{"formula": "monoclinic Na2AgAuSe2", "sg": "C2/m", "xc": "r²SCAN", "volume [Å³ per atom]": 26.6}
{"formula": "orthorhombic Cs2TlCuSiTe4", "sg": "P212121", "xc": "HSE", "volume [Å³ per atom]": 39.1}
{"formula": "orthorhombic TmGa2Te3", "sg": "Immm", "xc": "r²SCAN", "formation energy [eV per atom]": -0.72}
{"formula": "cubic Y3InN", "sg": "Pm-3m", "case": "(110) slab", "xc": "r²SCAN", "work function [eV]": 2.71}
{"formula": "double perovskite LiSm2IrO6", "xc": "r²SCAN", "remark": "without scattering by spins", "lattice thermal conductivity along a at 300 K by the Boltzmann equation in r2SCAN [W/(m K)]": 3.41, "lattice thermal conductivity along b at 300 K by the Boltzmann equation in r2SCAN [W/(m K)]": 3.85, "lattice thermal conductivity along c at 300 K by the Boltzmann equation in r2SCAN [W/(m K)]": 3.85, "mean lattice thermal conductivity with one isotope of each element at 300 K by the Boltzmann equation in r2SCAN [W/(m K)]": 3.90, "lattice thermal conductivity in its best direction at 300 K by the Boltzmann equation in r2SCAN [W/(m K)]": 4.39}
{"formula": "trigonal DyMg2Rh3", "sg": "P-3m1", "xc": "GGA-PBEsol", "formation energy [eV per atom]": -0.59}
{"formula": "Li4ZnGa2", "sg": "R-3m", "case": "(01-12) surface", "xc": "r²SCAN", "work function [eV]": 3.09}
{"formula": "BaSr3In5Ga3Ge15", "sg": "R3", "case": "(3-2-12) surface", "xc": "r²SCAN", "remark": "perhaps lowered by a distortion", "surface energy [J/m²]": 0.69}
{"formula": "zinc blende GaSb", "sg": "F-43m", "lab value": "band gap 0.81 eV (zincblende, 4 K)", "xc": "HISS", "computed band gap by HISS [eV]": 1.20, "computed excess of the least direct gap over the band gap by HISS [eV]": 0.00}
{"formula": "rhombohedral ordered Hg0.5Cd0.5Br2", "sg": "R-3m", "case": "wavelength: 355, thickness: 2000, diameter: 50, bias: 3, gap: HSE06, bands: semilocal, hole mobility: 2.1", "xc": "HSE06, with r2SCAN's spin-orbit correction", "remark": "with an input set by hand", "computed band gap in the photodiode [eV]": 2.93}
{"formula": "orthorhombic CaCuPt2O6", "sg": "Cmmm", "case": "temperature: 300", "xc": "HSE", "remark": "without scattering by spins", "lattice thermal conductivity in its best direction at 300 K by the Boltzmann equation in HSE06 [W/(m K)]": 70.06, "mean lattice thermal conductivity with one isotope of each element at 300 K by the Boltzmann equation in HSE06 [W/(m K)]": 46.58, "lattice thermal conductivity along a at 300 K by the Boltzmann equation in HSE06 [W/(m K)]": 37.87, "lattice thermal conductivity along b at 300 K by the Boltzmann equation in HSE06 [W/(m K)]": 28.94, "lattice thermal conductivity along c at 300 K by the Boltzmann equation in HSE06 [W/(m K)]": 70.06}
{"formula": "cubic NaBiSe2", "sg": "Fd-3m", "case": "temperature: 600, bands: hse06, carriers: electrons, doping: 19", "xc": "perturbation theory (r2SCAN)", "electronic permittivity, as AMSET was given it": 9.3}